First-principles data

InB3AsBi3 (Amm2) / HSE06 / cell volume per atom: 22.4 Å^3/atom
Nb3Pd2 (I4/mmm) / PET-OMat-S (machine-learned potential) (remark: without LO-TO splitting) / maximum zone-center phonon frequency (no LO-TO splitting): 221 cm^-1
Sn3Te4 (R-3m) / rVV10 (remark: without LO-TO splitting) / maximum zone-center phonon frequency (no LO-TO splitting): 146 cm^-1
Mg2SeI2 (P-3m1) / LDA / ΔHf: -1.46 eV/atom
Na2HfWO6 (R-3) / r2SCAN+D3(BJ) / cell volume per atom: 11.9 Å^3/atom
AgTlS (Pnma) / r2SCAN / Debye characteristic temperature from elastic data: 135.6 K
HfCu2 (P6/mmm) / N12 / cell volume per atom: 14.7 Å^3/atom
Ba2MgAl7 (P-4m2) / PBEsol (remark: without LO-TO splitting) / maximum zone-center phonon frequency (no LO-TO splitting): 342 cm^-1
BSiAsN4 (R3) / r2SCAN (remark: doubtful) / electron effective mass m*: 0.68 m_0
Mg2ZrN2 (P-3m1), -3% uniaxial strain along [0001] / r2SCAN / mean strain normal to the load axis: 0.265 %
Ag2ZnSnS2Te2 (Fmm2) / r2SCAN / calculated bandgap energy: 0.00 eV
TiCrN2 (C2/m) / r2SCAN / cell volume per atom: 9.2 Å^3/atom
SrMgAl4 (P6/mmm), -2% uniaxial strain along [11-20] / PBEsol (remark: doubtful: the k-mesh, or the interpolation on it, may be too coarse) / strain energy: -0.650 meV/atom / uniaxial normal stress (compression negative): 0.008 GPa
Ni7Zn (Fm-3m) / HSE06 / DOS near EF (about ±0.2 eV): 0.256 states/eV per atom / electron spin polarization in an energy window around EF: 5.21 % / max. atomic spin moment ms: 1.089 μB
YPd2Al (P63/mmc), at 3 GPa / PBEsol / cell volume per atom: 17.8 Å^3/atom
LaTiN2 (R-3m) / HSE06 / lowest optical phonon frequency at Γ (imaginary shown as negative): 110.9 cm^-1
In2BiTe (R-3m) / PBEsol / cell length a: 4.312 Å / lattice constant c: 21.94 Å / ρ: 7.984 g/cm^3 / average distance from each atom to its closest neighbor: 3.088 Å
MgZn4SeTe4 (R3m), at 2 GPa / DD-RSH-CAM / calculated minimum direct band gap: 2.180 eV
C15 Laves phase TaV2, -0.8% biaxial strain in the (111) plane / HISS / cell volume per atom: 14.6 Å^3/atom [measured: unstrained TaV2 (Fd-3m): volume = 15.29 Å³/atom (diffraction)]
SO3 (P21/c) / r2SCAN+D3(BJ) (remark: without LO-TO splitting) / maximum zone-center phonon frequency (no LO-TO splitting): 1527 cm^-1
Ga4Al3P3Sb4 (R3m) / PBEsol / G_Hill: 33.70 GPa / Hill Young's modulus EH: 85.55 GPa / elastic stiffness coefficient c11: 108.9 GPa / elastic stiffness coefficient c12: 40.83 GPa / elastic stiffness coefficient c13: 32.28 GPa / elastic stiffness coefficient c33: 127.8 GPa
Hf2Ti3VN6 (P-3m1) / PET-MAD-S 1.6 (machine-learned potential) / lowest optical phonon frequency at Γ (imaginary shown as negative): 80.10 cm^-1
Rb3CdH5 (I4/mcm), +1.6% biaxial strain in the (001) plane / r2SCAN / calculated minimum direct band gap: 3.663 eV
TaW3 (Immm), -1% biaxial strain in the (001) plane / r2SCAN+SOC / DOS near EF (about ±0.2 eV): 0.332 states/eV per atom / average electron speed at the Fermi level: 7.660 10⁵ m/s / strain energy: 5.089 meV/atom / mean in-plane stress (negative in compression): -5.030 GPa
TiWS2Se2 (P-3m1), at 6 GPa / rVV10 / DOS near EF (about ±0.2 eV): 0.351 states/eV per atom
GeSe2 (I-42d) / LDA (remark: doubtful: it relaxed to a cell whose proportions differ from the given one's by over 8%) / cell volume per atom: 25.2 Å^3/atom
Ca2Rh (Fm-3m) / PBEsol / ΔHf: -0.17 eV/atom
CaNiLiGa (R3m) / LDA (remark: doubtful) / average electron speed at the Fermi level: 4.398 10⁵ m/s
Nb5WC3N3 (P3m1) / HSE06 / calculated bandgap energy: 0.00 eV
AlB2-type HfB2 / OFR2 / cell volume per atom: 9.8 Å^3/atom [measured: volume = 9.90 Å³/atom (diffraction)]
orthorhombic SiS2 (Ibam), -3% uniaxial strain along [100] / LDA / calculated bandgap energy: 2.66 eV
Sc2C (Pnnm) / PBEsol / DOS near EF (about ±0.2 eV): 1.114 states/eV per atom / polarization-averaged intraband plasma energy: 1.582 eV / direction-averaged resistivity scaling figure of merit (ρ0λ): 26.22 10⁻¹⁶ Ω m²